PBE+U predicts that Eu2Ag12As7 (P-6) has a volume per atom of 20.6 Å³ per atom.
PBE+D3(BJ) gives NbMoS4 (P-3m1) (+0.8% (0001) biaxial strain) a volume per atom of 18.2 Å³ per atom.
PET-OMat-S (machine-learned potential) gives MgFeO3 (R-3) a volume per atom of 10.4 Å³ per atom.
MACE-MPA-0 (machine-learned potential) predicts that SnGeSeTe (R3m) has a volume per atom of 28.6 Å³ per atom.
GGA-PBEsol predicts that Pb2ZrTiO6 (Amm2) (+3% biaxial strain in the (001) plane) has a volume per atom of 14.1 Å³ per atom.
In experiments on CdTe (F-43m), the volume is 34.01 Å³/atom (diffraction). Stillinger-Weber (force field) predicts that wurtzite CdTe has a volume per atom of 34.0 Å³ per atom.
GGA-PBE predicts that Ta2V2GeSi7 (Imm2) has a volume per atom of 14.2 Å³ per atom.
PET-MAD-S 1.6 (machine-learned potential) gives Tl2Y2S3O (Pm) (-2% (001) biaxial strain) a volume per atom of 24.1 Å³ per atom.
As measured, PbTiO3 (P4mm) has a volume of 12.67 Å³/atom (158 K, diffraction). GGA-PBE predicts that tetragonal PbTiO3 (P4mm) has a volume per atom of 14.1 Å³ per atom.
SevenNet-l3i5 (machine-learned potential) gives PtAg2 (I4/mmm) a volume per atom of 17.2 Å³ per atom.
Experimentally, BaSnO3 (Pm-3m) has a volume of 13.87 Å³/atom (diffraction). SevenNet-l3i5 (machine-learned potential) predicts that BaSnO3 (Imma) (starting space group Imma) has a volume per atom of 14.7 Å³ per atom.
DFT-LDA predicts that RbAgGeF6 (P3m1) (ε_[0001] = -0.8%, uniaxial) (remark: doubtful: it relaxed to a cell whose proportions differ from the given one's by over 8%) has a volume per atom of 12.9 Å³ per atom.
GFN1-xTB (tight binding) predicts that Si7C (P-43m) (-4.5% (001) biaxial strain) has a volume per atom of 18.1 Å³ per atom.
GGA-PBE gives K3As5O9 (P31m) a volume per atom of 21.6 Å³ per atom.
GGA-PBEsol predicts that Cd4ZnO5 (R-3m) (+0.8% biaxial strain in the (0001) plane) has a volume per atom of 12.4 Å³ per atom.
GGA-PBEsol predicts that Ti3Ag5 (P4/mmm) has a volume per atom of 16.5 Å³ per atom.
GFN1-xTB (tight binding) predicts that ordered Hf0.25Ti0.75O2 (P2/m) (-1.5% (100) biaxial strain) has a volume per atom of 9.6 Å³ per atom.
GGA-PBEsol predicts that MgCdZn2S4 (P3m1) (P3m1 order with 20% unlike pairs) has a volume per atom of 21.4 Å³ per atom.
GGA-PBEsol gives MgCd3Zn3Se7 (R3m) a volume per atom of 25.2 Å³ per atom.
revPBE+D3(BJ) gives Cu2InGaO4 (P2/m) (ε_[100] = -2%, uniaxial) a volume per atom of 12.5 Å³ per atom.
GGA-PBEsol predicts that ordered Cd0.5Hg0.5Se (R3m) (-1% (0001) biaxial strain) has a volume per atom of 28.2 Å³ per atom.
GGA-PBE predicts that CoNiCuSn (P2_1/m) (ε_[001] = +0.75%, uniaxial) has a volume per atom of 13.5 Å³ per atom.
SevenNet-l3i5 (machine-learned potential) gives KYTi2O6 (Amm2) a volume per atom of 12.2 Å³ per atom.
Experimentally, VC (Fm-3m) at ambient pressure has a volume of 9.14 Å³/atom (diffraction). optB88-vdW predicts that cubic VC (5 GPa) has a volume per atom of 8.9 Å³ per atom.
When LuAu2In (Fm-3m) is measured, the volume is 19.84 Å³/atom (diffraction). r²SCAN gives LuAu2In (Fm-3m) a volume per atom of 20.2 Å³ per atom.
GGA-PBEsol predicts that ZrSi5Ge6 (P3m1) has a volume per atom of 22.3 Å³ per atom.
EAM (force field) predicts that FePtAuNi (Pmmm) (remark: not the ground state) has a volume per atom of 13.4 Å³ per atom.
GGA-PBE predicts that Cs2Al2SO3 (R-3m) has a volume per atom of 20.9 Å³ per atom.
GGA-PBEsol gives Mo2GaC MAX phase (P63/mmc) (-0.75% biaxial strain in the (0001) plane) a volume per atom of 12.9 Å³ per atom.
Experimentally, CuSe (P63/mmc) has a volume of 19.31 Å³/atom (diffraction). rev-vdW-DF2 predicts that CuSe (P4/nmm) has a volume per atom of 18.9 Å³ per atom.
GGA-PBEsol predicts that K4AgAuBi2 (C2/m) (-1% biaxial strain in the (100) plane) has a volume per atom of 34.0 Å³ per atom.
GGA-PBEsol predicts that ordered Ge0.5Si0.5O2 (Cc) has a volume per atom of 15.1 Å³ per atom.